Computed values

Calculations on wurtzite MgTe (-3.6% biaxial strain in the (0001) plane, other dimensions held) with GW (G₀W₀@PBEsol) yield a computed smallest direct gap of 3.942 eV. In experiments on unstrained MgTe (β, wurtzite, P63mc), the band gap is 3.49 eV (direct).
With r2SCAN, we obtain for ordered Sn₀.₂₅Si₀.₇₅O₂ (P3m1) (on the lattice of GeSi3O8) a computed smallest direct gap of 4.379 eV.
Calculations on Na₆SbBi (P6̄m2) (-1% uniaxial strain along [0001]) with PBE0 yield a computed smallest direct gap of 1.256 eV.
With PBE, we obtain for K₂Ca₂AsBi (P4mm) a computed smallest direct gap of 0.990 eV.
With LDA, we obtain for MoSSe (P3m1) a computed smallest direct gap of 0.905 eV.
Calculations on Ti₂SrBaO₆ (Amm2) with TPSS yield a computed smallest direct gap of 2.315 eV. When Ti2SrBaO6 (alloy, Pm-3m) is measured, the smallest direct gap is 3.96 eV (film, optical transmittance).
Calculations on Sn₂Ge₂Se₃Te (Pm) (+3.38% shear strain between [010] and [001]) with HSE06@PBE (remark: doubtful: the k-points may have missed a band edge, or a crossing of bands) yield a computed smallest direct gap of 1.125 eV.
Calculations on Ge₃SSeTe (Cm) (+1.6% uniaxial strain along [001]) with HSE06@PBE yield a computed smallest direct gap of 0.273 eV.
Calculations on AlGaIn₂O₆ (Cm) (+1% biaxial strain in the (001) plane) with HSE06+D4 yield a computed smallest direct gap of 2.954 eV.
With PBE0, we obtain for Rb₅PBr₂ (P4/mmm) a computed smallest direct gap of 1.735 eV.
Calculations on In3P2Sb (I-4m2) (at 1.5 GPa) with PBE0 yield a computed smallest direct gap of 1.322 eV.
Calculations on Li₂S (Fm3̄m) (on the lattice of Li2Se) with GW (G₀W₀@PBE) yield a computed smallest direct gap of 5.370 eV.
Calculations on layered NbLiO₂ with PBE yield a computed smallest direct gap of 1.683 eV.
With HSE06@PBE, we obtain for Zn₅HgTe₆ (Cm) (-1% biaxial strain in the (100) plane) a computed smallest direct gap of 1.673 eV.
With LDA, we obtain for Mg2CdZnSe4 (Pm) a computed smallest direct gap of 1.209 eV.
Calculations on tetragonal TiPbO₃ with revPBE yield a computed smallest direct gap of 2.909 eV.
Calculations on AlCl3 (C2/m) (+0.5% uniaxial strain along [010]) with GW (G₀W₀@PBE) yield a computed smallest direct gap of 7.935 eV.
With HSE06, we obtain for AlGa₃B₂N₆ (Cm) a computed smallest direct gap of 4.094 eV.
Calculations on ordered W₀.₇₅Mo₀.₂₅O₃ (P4) (-0.5% biaxial strain in the (001) plane) with HSE06@PBE yield a computed smallest direct gap of 2.407 eV.
Calculations on TiSiO4 (F-43m) (on the lattice of GeSiO4) with HSE06 yield a computed smallest direct gap of 6.733 eV.
With LDA, we obtain for a 2D form of ordered SnS₁.₂₅Se₀.₇₅ (+1% uniaxial strain in its plane, at right angles to a shortest lattice vector) a computed smallest direct gap of 0.893 eV.
Calculations on ordered Ge₁.₅Si₁.₅N₄ (C2) with PBEsol yield a computed smallest direct gap of 3.047 eV.
Calculations on double perovskite CaBa₂TeO₆ (at 3 GPa) with PBE yield a computed smallest direct gap of 3.334 eV.
Calculations on ordered Ge₀.₂₅Si₀.₇₅ (P2₁/m) with HSE06 yield a computed smallest direct gap of 0.898 eV.